Simulation summary

crystal, space group, system, experiment, functional, remark, result
SnSbAs2, Cm, -, -, DFT-LDA, -, mean density of states in a window of roughly ±0.2 eV centred on EF 0.460 states/eV per atom; avg. Fermi velocity vF 9.179 10⁵ m/s; free-carrier plasma energy averaged over all directions 7.761 eV; direction-averaged resistivity scaling figure of merit (ρ0λ) 10.48 10⁻¹⁶ Ω m²
K2AgTlI4, P2/m, -, -, PET-OMat-S (machine-learned potential), -, bulk modulus K 8 GPa
Pd3B (palladium boride), P6322, -, Pd3B (Pnma): resistivity 10 μΩ cm (293 K), GGA-PBEsol, -, basal-plane resistivity due to electron-phonon scattering at 300 K 11.19 μΩ-cm; phonon-limited resistivity along the c axis at 300 K 8.127 μΩ-cm; e-ph coupling constant 0.245; electron mean free path at 300 K 12.61 nm
CaBi2SnO6 (calcium bismuth tin oxide), R3, -, -, HSE12, doubtful, hole effective mass mh* harmonically averaged over directions 5.591 m_0
ordered SrMg0.5Zn0.5, P4mm, -, -, HSE, -, θD from the mean sound velocity 192.6 K
Mg2GeO4, Imma, +2% axial strain along [001] at fixed cross-section, "unstrained Mg2GeO4 (Fd-3m): highest zone-centre phonon 777 cm⁻¹ (powder, Raman)", HSE, without LO-TO splitting, ω_max(Γ) 800 cm-1
Au2P2Se3O, Cm, -, -, r2SCAN+D3(BJ), -, theoretical density 6.758 g/cm³; mean distance to the closest neighbouring atom 2.050 Å; a 8.904 Å; lattice parameter b 7.032 Å; lattice constant c 6.351 Å; conventional unit-cell parameter β 118.8 deg
ordered Sn0.2Si0.8C, I-4, -, -, GGA-PBEsol, -, bulk modulus K 203 GPa